Q: What does r2SCAN meta-GGA give for orthorhombic LiEuSn (space group Pnma)?
A: The r2SCAN full-QHA average linear CTE at room temperature is 21.3 ppm/K, the absolute ratio of negative- to positive-Grüneisen mode contributions to thermal expansion at room temperature, calculated with r²SCAN is 0.00 % and the product of the modulus of elasticity E and the squared mean coefficient of linear thermal expansion at room temperature from r²SCAN is 21.2 J/(m³ K²).

Q: What does r2SCAN meta-GGA give for rhombohedral Ca2Hf7O16 (space group R-3)?
A: The r2SCAN full-QHA average linear CTE at room temperature is 7.6 ppm/K and the absolute ratio of negative- to positive-Grüneisen mode contributions to thermal expansion at room temperature, calculated with r²SCAN is 0.00 %.

Q: What does r2SCAN+rVV10 give for chalcopyrite copper gallium sulfide?
A: The r2SCAN full-QHA average linear CTE at room temperature is 8.9 ppm/K, the absolute ratio of negative- to positive-Grüneisen mode contributions to thermal expansion at room temperature, calculated with r²SCAN is 2 %, the minimum eigenvalue of the thermal expansion tensor at room temperature calculated with r2SCAN is 6.4 ppm/K and the highest linear thermal expansivity over all directions at room temperature from r2SCAN is 9.7 ppm/K.
When CuGaS2 (I-42d) is measured, the linear thermal expansion coefficient is 8.83 10⁻⁶/K (295 K, quoted from Yamamoto et al. 1979).

Task: estimate the r2SCAN meta-GGA result for triclinic Ga2Ti2O7 (space group P-1).
Answer: r2SCAN full-QHA average linear CTE at room temperature 6.5 ppm/K and absolute ratio of negative- to positive-Grüneisen mode contributions to thermal expansion at room temperature, calculated with r²SCAN 1 %